DFT-PBE gives Ba2F3N3Zr2 (space group No. 99) (-1% (001) biaxial strain) a calculated VBM–CBM gap of 0.0 eV.
rev-vdW-DF2 gives MoSe2Te2W (space group No. 8) (ε_[010] = +2.4%, uniaxial) a calculated VBM–CBM gap of 0.7 eV.
DFT-PBEsol predicts that NbNiSi (space group No. 93) has a calculated VBM–CBM gap of 0.0 eV.
TPSS gives GeO8Si3 (space group No. 149) (ordering with P312 symmetry, 50% of pairs unlike) a calculated VBM–CBM gap of 5.1 eV.
DFT-PBE predicts that AlN2Sc (space group No. 12) has a calculated VBM–CBM gap of 1.5 eV.
DFT (LDA) gives AlInN2 (space group No. 156) (uniaxially strained by +1% along [0001], zero transverse strain) a calculated VBM–CBM gap of 1.0 eV. Experimentally, Al0.5In0.5N (alloy, wurtzite, P63mc) has an optical gap of 2.56 eV (film, sputtered on sapphire, degenerate n-type 10^20-10^21 cm-3, Burstein-Moss shifted).
DFT-r2SCAN gives In2LuO6Sc (space group No. 164) a calculated VBM–CBM gap of 2.4 eV.
rSCAN predicts that GaAlPSb (space group R3m) (-0.75% biaxial strain in the (0001) plane) has a calculated VBM–CBM gap of 0.0 eV.
DFT-PBE gives ScInN2 (space group P4/mmm) (+0.5% uniaxial strain along [001]) a calculated VBM–CBM gap of 0.7 eV.
GW (G0W0@PBE) predicts that CdTe2Zn (space group No. 115) (+2.4% (110) biaxial strain) has a calculated VBM–CBM gap of 1.4 eV.
DFT-PBEsol gives LiPt2Zr (space group No. 225) (under 6 GPa) a calculated VBM–CBM gap of 0.0 eV.
DFT (LDA) gives AgAsHgS3 (space group No. 9) (-3% (001) biaxial strain) a calculated VBM–CBM gap of 1.2 eV. When unstrained AgAsHgS3 (Cc) is measured, the optical gap is 1.9 eV (at an unstated temperature).
DFT-PBEsol gives NaMo6Se8 (space group R-3) (+2% biaxial strain in the (10-10) plane) a calculated VBM–CBM gap of 0.0 eV.
DFT (LDA) gives AgLi2Pd (space group No. 225) a calculated VBM–CBM gap of 0.0 eV.
DFT-PBEsol gives GeO8Si2Sn (space group No. 65) (under 5 GPa) a calculated VBM–CBM gap of 2.7 eV.
HSE06@PBE gives beta-BiI (+0.5% (100) biaxial strain) a calculated VBM–CBM gap of 1.1 eV. As measured, unstrained BiI (C2/m) has a band gap of 0.09 eV (ARPES).
HSE06@PBE gives AlGaSe3 (space group No. 12) (under 0.5 GPa) a calculated VBM–CBM gap of 1.0 eV.
DFT-HSE06 predicts that rutile MgF2 (space group P42/mnm) (+0.8% uniaxial strain along [110]) has a calculated VBM–CBM gap of 9.1 eV. In experiments on unstrained MgF2 (P42/mnm), the band gap is 12.4 eV (reflectance).
DFT-HSE06 gives ZrSiTe (space group P4/nmm) (-2% uniaxial strain along [110]) a calculated VBM–CBM gap of 0.0 eV.
DFT (LDA) gives Se3TeZn4 (space group No. 8) (ε_[010] = +2%, uniaxial) a calculated VBM–CBM gap of 0.9 eV.
DFT-PBE predicts that C2SiSn (space group No. 115) has a calculated VBM–CBM gap of 1.1 eV.
PBE0 predicts that BiO6Pb2Ta (space group No. 25) has a calculated VBM–CBM gap of 2.9 eV.
PBE0@PBE predicts that Ge4S2SeTe (space group No. 6) has a calculated VBM–CBM gap of 1.5 eV.
HSE06@PBE gives Cs3RbClI3 (space group R-3m) (+1% biaxial strain in the (10-10) plane) a calculated VBM–CBM gap of 4.7 eV.
PBE0@PBE gives ClCsO3 (space group No. 160) (-1.5% (11-20) biaxial strain) a calculated VBM–CBM gap of 7.8 eV.
DFT-PBEsol predicts that TlAlPAs (space group R3m) (remark: doubtful: the gap is so narrow that the bands may be crossed or inverted) has a calculated VBM–CBM gap of 0.1 eV.
DFT-PBEsol gives CdHg4Se5 (space group No. 44) a calculated VBM–CBM gap of 0.0 eV.
PBE0 predicts that Pb2HfTiO6 (space group P4/mmm) has a calculated VBM–CBM gap of 3.6 eV.
PBE+D3 gives MgCl2 (space group P42/mnm) (+2% biaxial strain in the (001) plane, other dimensions held) a calculated VBM–CBM gap of 4.0 eV. Experimentally, unstrained MgCl2 (R-3m) has a band gap of 9.2 eV.
GFN1-xTB (tight binding) gives AlB5N6 (space group R32) a calculated VBM–CBM gap of 2.2 eV.
HSE06@PBE predicts that AlAs2Ga (space group No. 6) has a calculated VBM–CBM gap of 1.8 eV.
B3LYP predicts that TiSi2O6 (space group C2) has a calculated VBM–CBM gap of 6.4 eV.